crystal, space group, case, theory, remark, result, lab value
NbWSi, Pnma, -, HISS, -, volume 15.3 Å³/atom, -
MgSc2Te4, R-3m, -, r2SCAN+rVV10+SOC, -, electron effective mass 0.59 m_e, -
Li2Au2TiS4, I-42m, -, r2SCAN meta-GGA, -, volume 20.6 Å³/atom, -
tetragonal strontium titanium trioxide, I4/mcm, +1% uniaxial strain along [100], r2SCAN meta-GGA, -, volume 12.0 Å³/atom, unstrained SrTiO3 (I4/mcm): volume = 11.84 Å³/atom (diffraction)
SrAg5, F-43m, on the lattice of CaAg5, WC, -, density of states within about 0.2 eV of the Fermi level 0.489 states/eV per atom, -
Ti6InGa, P-6m2, -, MACE-MPA-0 (machine-learned potential), without LO-TO splitting, highest zone-center phonon 208 cm-1, -
Hg2BC2, I4/mmm, -, DFT (PBEsol), -, lowest optical phonon at the zone centre (negative if imaginary) 41.84 cm⁻¹, -
Mg3Ti2Ru, P4/mmm, -, optB88-vdW, -, density of states within about 0.2 eV of the Fermi level 1.044 states/eV per atom, -
MgZn4S3Se2, R3m, -, r2SCAN meta-GGA, -, hole mass (harmonic mean over directions) 0.446 m_e, -
Al3Sb2As, Cm, -, DFT (PBEsol), -, volume 27.0 Å³/atom, -
Fe3Cu, P6_3/mmc, -, r2SCAN meta-GGA, without LO-TO splitting, highest zone-center phonon 281 cm-1, -
Be2Cd2STe3, Pmm2, -, DFT (PBEsol), -, volume 25.3 Å³/atom, -
ε1-tricopper germanide, Pmmn, +1.5% biaxial strain in the (001) plane, r2SCAN meta-GGA, -, "density of states within about 0.2 eV of the Fermi level 0.254 states/eV per atom; mean in-plane stress, positive in tension 2.632 GPa", -
Ta3Mo5, Amm2, -, r2SCAN meta-GGA, -, electron-phonon coupling constant λ 0.273; electrons' mean free path at 300 K 15.30 nm, -
Ca2HfTiSb4, P2/m, -, MACE-MPA-0 (machine-learned potential), -, formation energy -0.68 eV/atom, -
wurtzite manganous oxide, P6_3mc, -, HSE06 hybrid DFT, not the ground state; without LO-TO splitting, highest zone-center phonon 468 cm-1, "MnO (rock salt, paramagnetic, Fm-3m): highest zone-centre phonon = 262.1 cm⁻¹ (300 K, inelastic neutron scattering)"
Cu3BiTe4, C2/m, -, HISS, -, density of states within about 0.2 eV of the Fermi level 0.289 states/eV per atom, -
InAlSe3, R3c, -, r2SCAN meta-GGA, -, density 5.479 g/cm³; mean distance to the nearest neighbour 2.564 Å; lattice constant a 6.670 Å; lattice constant c 17.87 Å; mean distance from the Se site to its 4 nearest neighbours 2.670 Å, -
LaPdSi, I41md, +1.5% uniaxial strain along [110], r2SCAN meta-GGA, -, volume 22.5 Å³/atom, -
TaW2N3, R32, -, PET-OMat-S (machine-learned potential), -, lowest optical phonon at the zone centre (negative if imaginary) 154.4 cm⁻¹, -
Sr4Au2N, I4/mmm, -, PET-OMat-S (machine-learned potential), without LO-TO splitting, highest zone-center phonon 289 cm-1, -
HfNiCuAl, F-43m, -, DFT (PBEsol), -, volume 14.0 Å³/atom, -
Mg2ZrO4, C2/m, -, DFT (PBEsol), without LO-TO splitting, highest zone-center phonon 709 cm-1, -
Sr2Ag, I4/mcm, -, PET-OMat-S (machine-learned potential), -, volume 38.6 Å³/atom, -
ZrNbGe2Sb2, P4mm, "-3% biaxial strain in the (001) plane, other dimensions held", MACE-MPA-0 (machine-learned potential), -, lowest optical phonon at the zone centre (negative if imaginary) 111.0 cm⁻¹, -
Hf2P2Se, P-3m1, -, QSGW, -, calculated band gap 0.57 eV, -
Fe2Ni3Cu, P4/mmm, -, DFT (PBEsol), -, magnetic moment 1.10 μB/atom, -
Fe3GaAl2, P4/mmm, -3.6% biaxial strain in the (001) plane, DFT (PBEsol), -, lowest optical phonon at the zone centre (negative if imaginary) 161.4 cm⁻¹, -
MoMn2Al, Fm-3m, "-4.5% biaxial strain in the (001) plane, other dimensions held", PBEsol+DMFT, -, calculated band gap 0.00 eV, -
Ga4GeSb2Te, I-42m, -, MACE-MPA-0 (machine-learned potential), -, formation energy -0.17 eV/atom, -
ZrGeSb, P4/nmm, -1% uniaxial strain along [001], HISS, -, "density of states within about 0.2 eV of the Fermi level 0.274 states/eV per atom; energy relative to the unstrained cell 1.537 meV/atom; uniaxial stress, positive in tension -2.223 GPa", -
Heusler MnCo2Ti, Fm-3m, -, DFT-LDA, -, magnetic moment 1.18 μB/atom, -